[PBEsol+DMFT] orthorhombic Cu₂O₆SiSn (Pmm2, no. 25), applied [100]–[010] shear of +0.75% (remark: not the ground state): largest long-lived d-shell local moment in the paramagnetic state = 0.859 μB, largest instantaneous d-shell moment m_inst = 0.941 μB
[HSE06+BSE] cubic HfMg₄O₈Sn (F4̄3m, no. 216): real part of the complex refractive index at 589 nm with excitonic effects = 1.960
[DFT-PBEsol] tetragonal KNa₃Te₂ (P4̄m2, no. 115) (remark: without LO-TO splitting): maximum zone-center phonon frequency (no LO-TO splitting) = 183 cm^-1
[DFT (r2SCAN)] rhombohedral AlInMgO₄ (R3m, no. 160), uniaxial [0001] strain of +2%: softest optical mode frequency at q = 0 (negative if unstable) = 122.7 cm^-1, direction-averaged lattice contribution to the thermal conductivity at 300 K = 26.62 W/m·K, κ_L (⊥ c, 300 K) = 30.65 W/m·K, κ_L,c(300 K) = 18.57 W/m·K, average lattice thermal conductivity of the isotopically pure crystal at 300 K = 26.81 W/m·K
[GFN1-xTB (tight binding)] Sn7Si (R3m) (remark: without LO-TO splitting): maximum zone-center phonon frequency (no LO-TO splitting) = 323 cm^-1
[DFT (r2SCAN)] cubic InSbSn (F4̄3m, no. 216): cell parameter a = 7.289 Å, mass density = 6.093 g/cm3, mean nearest-neighbour distance = 3.156 Å, average distance from Sb to its 4 nearest neighbors = 3.156 Å
[MACE-MPA-0 (machine-learned potential)] Ca2CuAl3 (R-3m): C44 = 38.41 GPa, Poisson's ratio (Voigt–Reuss–Hill average) = 0.225, isotropic aggregate V_P = 6.114 km/s, aggregate shear-wave velocity V_S = 3.644 km/s, Debye temperature from elastic constants = 440.4 K
[DFT-PBEsol] rhombohedral CaO₈V₂Zn₃ (R3̄m, no. 166): G_VRH = 51.83 GPa, E_Hill = 140.1 GPa, frequency of the highest optical mode at Γ in the computed cell = 696.6 cm^-1, largest local magnetic moment (spin contribution) = 0.778 μB, formation energy referenced to the Fd3̄m phases of Ca₂VO₄ and Zn₂VO₄ = 13.47 meV atom⁻¹, Poisson's ratio (Voigt–Reuss–Hill average) = 0.351
[DFT (r2SCAN)] L12 TaCo3 (Pm-3m), +0.75% biaxial strain in the (001) plane: DOS near E_F (about ±0.2 eV) = 0.700 states/eV per atom, ⟨v_F⟩ = 2.962 10⁵ m/s, strain energy E_s = 1.797 meV atom⁻¹, mean biaxial stress (tension positive) = 3.188 GPa
[DFT (r2SCAN)] monoclinic HfO₄Sn (C2/c, no. 15), (100)-plane biaxial strain: +0.75%: volume per atom = 11.5 A^3/atom
[MGGAC] monoclinic CaCu₂Sn₂ (C2/m, no. 12): DOS near E_F (about ±0.2 eV) = 0.337 states/eV per atom
[DFT (LDA)] Pt3SeS3Te2 (P3m1), +2.4% biaxial strain in the (0001) plane, other dimensions held: DOS near E_F (about ±0.2 eV) = 0.399 states/eV per atom
[PET-OMat-S+D3(BJ) (machine-learned potential)] monoclinic antimony(III) oxyfluoride (P2₁, no. 4): volume per atom = 15.5 A^3/atom [expt.: SbOF (Pnma): volume 16.62 Å³/atom (diffraction)]
[optB88-vdW] orthorhombic Hf₃Zr (Pmm2, no. 25): volume per atom = 22.4 A^3/atom
[optPBE-vdW] 8H-ZnS (P63mc), at 6 GPa: volume per atom = 19.0 A^3/atom [expt.: ZnS (8-layer polytype, P63mc) at ambient pressure: volume 19.71 Å³/atom (diffraction)]
[SCAN] tetragonal BCu₂GaSe₄ (I4̄, no. 82): calculated band gap = 1.22 eV